Formula & Symmetry & experiment & Theory & Atomic volume [Å3/atom] \\
\hline
V$_{3}$B$_{2}$ & P4/mbm, tetragonal & volume 10.02 Å³/atom (diffraction) & DFT-PBE & 9.9 \\
B2 RuTi & - & volume 14.42 Å³/atom (diffraction) & DFT-PBEsol & 14.1 \\
wurtzite GaN & P63mc & volume 11.52 Å³/atom (diffraction) & DFT-PBEsol & 11.4 \\
NbW7C8 & Fm-3m & - & RPBE & 10.7 \\